Q: What does PET-OMAD-S (machine-learned potential) give for V2SeS in Pmmn?
A: The volume is 14.0 Å³/atom.

Task: estimate the GGA-PBE result for MgZn3S4 in #25.
Answer: mass density 3.463 g/cm3, mean NN distance 2.371 Å, cell parameter a 3.893 Å, unit-cell edge length b 7.797 Å, unit-cell parameter c 5.508 Å and mean distance d_avg of the 4 nearest atoms from the S site 2.386 Å

Task: estimate the PBE+D4 result for AlBNAs in P-6m2.
Answer: min. optical phonon freq. at Γ (imag. as negative) -123.3 1/cm

In experiments on CoTi (Pm-3m), the bulk modulus is 154 GPa.
Q: What does GGA-PBEsol give for CoTi in #221?
A: The incompressibility is 177 GPa.

Q: What does GGA-PBEsol give for MoSiC2 in P3m1 (+1.5% biaxial strain in the (11-20) plane)?
A: The perpendicular strain ε⊥ along the (11-20) normal is -1.194 %.

Task: estimate the GGA-PBEsol result for GaIn2N3 in P3m1 (remark: doubtful: it includes the strain energy of another functional's geometry).
Answer: ΔEf -0.13 eV per atom

Task: estimate the PET-OMat-S (machine-learned potential) result for NiCuSn3 in #156.
Answer: elastic modulus C44 4.02 GPa, Poisson's ratio (Voigt–Reuss–Hill average) 0.432, polycrystalline longitudinal elastic wave velocity vl 3.151 km s⁻¹, isotropic aggregate VS 1.091 km s⁻¹ and Debye temperature (elastic) 134.6 K

As measured, Si3N4 (P63/m) has a volume of 10.40 Å³/atom (295 K, diffraction).
Task: estimate the PET-OMAD-S+D3(BJ) (machine-learned potential) result for β-Si3N4 in #176 (starting from the P63 structure).
Answer: volume 10.4 Å³/atom

Task: estimate the SevenNet-l3i5 (machine-learned potential) result for Nb2PtCu in #123.
Answer: elastic modulus C44 58.67 GPa and Poisson's ratio (Voigt–Reuss–Hill average) 0.415

Experiment gives BaS2 (C2/c) a band gap of 2.72 eV (nanostructure, diffuse reflectance).
Task: estimate the r²SCAN result for BaS2 in #15 (+2.25% shear, axes [100] and [010]).
Answer: calculated band gap 1.81 eV

Q: What does GGA-PBE give for SrCaCo2O4 in #139 ((110) plane strained biaxially by -0.75%)?
A: The volume is 12.5 Å³/atom.

Q: What does WC give for Fe2CoPdB2 in #8 (with the lattice vectors of Fe2CoNiB2)?
A: The density of states within about 0.2 eV of the Fermi energy is 0.831 states/eV per atom, the spin polarization ratio near the Fermi energy is -41.70 % and the max. atomic spin moment ms is 1.994 μB.

Task: estimate the SevenNet-l3i5 (machine-learned potential) result for CuSbSe2 in #160.
Answer: min. optical phonon freq. at Γ (imag. as negative) -25.73 1/cm

Q: What does HSEsol give for NaLiMn2O4 in #3 (-3% uniaxial strain parallel to [001])?
A: The calculated band gap is 3.34 eV.

Q: What does rev-vdW-DF2 give for ScSbSeTe2 in #8?
A: The harmonic average of the effective mass of holes over crystal directions is 0.277 m_e.

Q: What does GGA-PBEsol give for HfTiN2 in #187 ((11-20) plane strained biaxially by -2%)?
A: The cell parameter a is 2.993 Å, the unit-cell parameter c is 5.117 Å, the mass density is 10.48 g/cm3, the mean NN distance is 2.121 Å, the shortest Hf nearest-neighbour distance is 2.176 Å and the longest center-to-vertex distance in the Hf coordination polyhedron is 2.201 Å.

Q: What does RPBE give for K2SbNbO6 in #25 (-3% biaxial strain parallel to (100), zero out-of-plane strain) (remark: doubtful)?
A: The harmonic average of the effective mass of holes over crystal directions is 1.181 m_e.

Task: estimate the SevenNet-0 (machine-learned potential) result for RbIF2 in #166.
Answer: ΔEf -1.80 eV per atom

Task: estimate the DFT-LDA result for AgCrO2 in #12 ((010) plane strained biaxially by +1.5%).
Answer: max. atomic spin moment ms 2.383 μB

Task: estimate the SevenNet-0 (machine-learned potential) result for a sheet of InSe (+1.6% uniaxial strain in its plane, at right angles to a shortest lattice vector, other dimensions held).
Answer: ΔE vs. the undeformed cell 1.147 meV per atom and 2D uniaxial stress σ (positive in tension) 0.651 N/m

Q: What does PBE+D3(BJ) give for WMoSSe3 in #156?
A: The harmonic average of the effective mass of holes over crystal directions is 0.841 m_e.

Task: estimate the PET-MAD-S 1.6 (machine-learned potential) result for Cd3B2Si3C2 in P-6m2.
Answer: ΔEf 0.76 eV per atom

Q: What does GGA-PBEsol give for Hf2Ti2VN5 in #139 (pressurized to 8 GPa)?
A: The calculated band gap is 0.00 eV.

Q: What does r²SCAN give for TlFeSe2O8 in P321?
A: The max. atomic spin moment ms is 4.170 μB.